First-principles data

formula & symmetry & system & functional & remark & result & expt. \\
\hline
2H-MoTe₂ & P6₃/mmc & nanosheet, 4 layers & DFT-LDA & - & calculated E_gap 0.82 eV & MoTe2 (P63/mmc): optical gap = 1.1 eV (nanostructure, 1 layer, absorption spectrum) \\
rock salt HfC & - & (001) surface plane, 7.0 Å film & DFT-LDA & - & N(E) within ~0.2 eV of E_F 0.170 states/eV per atom & - \\
wurtzite HgS & P63mc & - & HSE06 hybrid DFT & - & calculated E_gap 0.29 eV & HgS (phase not stated): band gap = 2.0 eV (pigment vermilion) \\
Al₂NP & P3m1 & (112̄0) surface plane, 6.9 Å film & HSEsol & - & VBM depth below vacuum 5.82 eV & - \\
ordered HfSe₀.₅Te₁.₅ & P3m1 & - & PBE+D3(BJ) & - & a 3.792 Å; cell length c 13.43 Å & - \\
MnP-type NiGe & - & (100) surface plane, 8.1 Å film & DFT (PBEsol) & - & N(E) within ~0.2 eV of E_F 0.572 states/eV per atom & - \\
ordered AlP₀.₆As₀.₄ & R3m & - & PET-OMat-S+D3(BJ) (machine-learned potential) & - & wavenumber of the lowest-lying optical phonon at the Brillouin zone centre (negative if imaginary) 55.51 1/cm & - \\
TaMoCN & P3m1 & (11-20) surface, 7.3 Å film & DFT (PBEsol) & - & work function φ 3.92 eV & - \\
LuBiAl₂O₆ & R3 & - & DFT (PBE) & - & ε(0) 30.8 & - \\
Cd5S2SeTe2 & Cm & neutral S vacancy (site 2 of 2), 30-atom cell, from the pure elements & MACE-MPA-0 (machine-learned potential) & - & formation energy E_f 2.32 eV & - \\
cubic perovskite KTaO₃ & - & neutral missing K atom (VK), 35-atom cell, from the pure elements & DFT (PBEsol) & - & formation energy E_f 4.48 eV & - \\
ScCu₂AlO₄ & C2/m & - & MACE-MPA-0+D3(BJ) (machine-learned potential) & without LO-TO splitting & highest Γ-point phonon frequency 720 1/cm & - \\
In3PAsSb & Imm2 & - & PET-OMAD-S (machine-learned potential) & - & atomic volume 29.2 A^3/atom & - \\
Li2PbHfSe4 & Pmm2 & - & DFT (PBE) & - & calculated largest gap near E_F 0.425 eV; calculated energy gap between occupied and unoccupied states 0.425 eV & - \\
FeCo₂Pd & P4mm & (110) surface plane, 5.6 Å film & PET-OMat-S (machine-learned potential) & - & surface energy γ 2.07 J m-2 & - \\
Sr₂ZrTiO₆ & I4/m & substitutional Ta on the Zr site (TaZr), 1 in 4 & optB88-vdW & doubtful & net μ_spin per cell 0.253 Bohr magnetons; max. atomic spin moment m_s 0.041 Bohr magnetons & - \\
lonsdaleite Ge & - & Al on a lattice site (AlGe), 1 in 36 & DFT (PBEsol) & - & substitution energy E_sub 0.28 eV & - \\
ZrMoS₄ & P6̄m2 & substitutional As on the S site (AsS) (next to 3 Zr), 1 in 16 & PBE+D3(BJ) & - & substitution energy E_sub 2.47 eV & - \\
PdAg₂ZnAl₄ & Amm2 & (010) surface plane, 4.5 Å film & PET-OMAD-S (machine-learned potential) & - & surface energy γ 1.22 J m-2 & - \\
chalcopyrite AgGaS2 & I-42d & (110) surface, 6.1 Å film & PBE0@PBE & - & electron affinity (EA) 3.55 eV & - \\
AlBN₂ & P3m1 & (112̄0) surface plane, 4.3 Å film & HSE06 hybrid DFT & - & calculated E_gap 3.15 eV & - \\
HfTaC₂ & P4/mmm & neutral Hf-on-Ta antisite (HfTa), 32-atom cell & r2SCAN meta-GGA & - & avg. 1NN radial relaxation around the defect (+ outward, − inward) 0.029 Å; maximum host-atom displacement 0.034 Å & - \\
ordered Zn₀.₅Cd₀.₅Se & P4̄m2 & - & PBE0 & - & calculated E_gap 2.18 eV & Zn0.5Cd0.5Se (alloy, F-43m): band gap = 2.1 eV (experimental value quoted from Adachi's 2009 compilation) \\
ordered Ga₀.₅Al₀.₅N & P3m1 & (112̄0) surface plane, 7.9 Å film & HSE06@PBE & - & calculated E_gap 3.41 eV & - \\